formula & space group & case & experiment & functional & remark & result \\
\hline
tetragonal SbVO$_{4}$ & I4$_{1}$/a & - & - & hybrid DFT (HSE06) & - & formation enthalpy -1.8 eV per atom \\
rhombohedral Cd$_{3}$Mg$_{2}$S$_{3}$Te$_{2}$ & R3m & - & - & DFT (r2SCAN) & - & volume 28 Å³/atom \\
rhombohedral Ni$_{2}$Co$_{3}$(11$\bar{2}$0) surface & R$\bar{3}$m & 7.3 Å thick film & - & DFT (r2SCAN) & - & surface energy 2.6 J m⁻² \\
rhombohedral Ru & R$\bar{3}$m & neutral H$_\text{i}$ center, 36-atom supercell, referenced to the pure elements & - & DFT (r2SCAN) & - & defect formation enthalpy ΔH$_{f}$ 0.3 eV \\
monoclinic PbMgS$_{2}$(100) surface & C2/m & 22.5 Å thick film & - & WC & doubtful: it includes the strain energy of another functional's geometry & surface energy 0.3 J m⁻² \\
HfZr3Si8 & Cm & - & - & DFT (r2SCAN) & - & formation enthalpy -0.6 eV per atom \\
ScCuZnAl & F-43m & neutral Sc-on-Cu antisite, 32-atom cell, from the pure elements & - & hybrid DFT (HSE06) & doubtful: it includes the strain energy of another functional's geometry & defect formation enthalpy ΔH$_{f}$ 2.2 eV \\
Ru2Co3 & - & (100) film, about 11 Å thick ({211} on the underlying cubic axes), with Cu for the outermost Ru & - & DFT (PBEsol) & doubtful & net magnetic moment μ 0.4 Bohr magnetons per atom \\
Cu & - & - & - & hybrid DFT (HSE06) & - & density of states within about 0.4 eV of the Fermi energy 0.216 states/eV per atom \\
TiTaO4 & P2/c & (001) surface, 5.0 Å film & - & r²SCAN+SOC & - & computed energy gap 0.2 eV \\
rhombohedral Zn$_{3}$BeS$_{2}$Se$_{2}$ & R3m & - & - & DFT (r2SCAN) & - & volume 20 Å³/atom \\
tetragonal AlHfC$_{2}$ & P4/mmm & Zn$_\text{Al}$ center, 1-in-8 replacement & - & PBEsol+SOC & - & ΔE$_{sub}$ 2.1 eV \\
monoclinic Mg$_{6}$TeSe$_{5}$ & C2/m & - & - & hybrid DFT (HSE06) & - & D$_{calc}$ 4.330 g/cm^3; mean nearest-neighbor separation 2.705 Å; length of lattice vector a 6.798 Å; b 11.78 Å; c-axis length 6.791 Å; ∠(a, c) of the conventional cell 109.5 ° \\
trigonal Zn$_{2}$Au$_{2}$Ca$_{3}$Sb$_{4}$ & P$\bar{3}$m1 & - & - & hybrid DFT (HSE06) & - & density of states within about 0.4 eV of the Fermi energy 0.098 states/eV per atom \\
trigonal CuRh$_{3}$Ti$_{2}$(10$\bar{1}$0) surface & P$\bar{3}$m1 & 11.1 Å thick film & - & DFT (PBEsol) & - & surface energy 2.5 J m⁻² \\
CaPd3Ti4O12 & Im-3 & - & a = 7.498 Å (300 K, diffraction) & DFT (r2SCAN) & - & length of lattice vector a 7.505 Å \\
rhombohedral Al$_{5}$Ga$_{3}$P$_{2}$As$_{6}$ & R3m & neutral V$_\text{Ga}$ center (site 1 of 3), 48-atom supercell, referenced to the pure elements & - & hybrid DFT (HSE06) & doubtful: it includes the strain energy of another functional's geometry & defect formation enthalpy ΔH$_{f}$ 4.4 eV \\
La2CN3Cl & Cmmm & neutral Cl vacancy, 28-atom cell, from the pure elements & - & r²SCAN+rVV10 & - & defect formation enthalpy ΔH$_{f}$ 5.0 eV \\
RuRh2Co & P4/mmm & - & - & MACE-MPA-0 (machine-learned potential) & - & bulk modulus 275 GPa \\
tetragonal YGeS(100) surface & I4/mmm & 3.7 Å thick film & - & HISS & doubtful: it includes the strain energy of another functional's geometry & surface energy 0.8 J m⁻² \\
trigonal InCdRbCl$_{6}$(11$\bar{2}$0) surface & P312 & 6.7 Å thick film & - & DFT (LDA) & doubtful: it includes the strain energy of another functional's geometry & surface energy 0.2 J m⁻² \\
HfS2 & R-3m & - & - & r²SCAN+rVV10 & - & effective mass of electrons 0.54 m_0 \\
orthorhombic Hg$_{2}$Cd$_{3}$S$_{4}$Te & Imm2 & - & - & PET-OMat-S (machine-learned potential) & - & Hill-averaged shear modulus G$_{H}$ 14.66 GPa; VRH-averaged elastic modulus E 39.86 GPa; Poisson's ratio (Voigt–Reuss–Hill average) 0.360; longitudinal wave speed c$_{L}$ in a polycrystal 3.390 km s⁻¹; polycrystalline transverse sound velocity 1.586 km s⁻¹; Θ$_{D}$ (elastic) 174.4 K \\
orthorhombic Al$_{3}$Ga$_{2}$As$_{3}$Sb$_{2}$ & Imm2 & - & - & r²SCAN+rVV10+SOC & doubtful: it includes the strain energy of another functional's geometry & formation enthalpy -0.4 eV per atom \\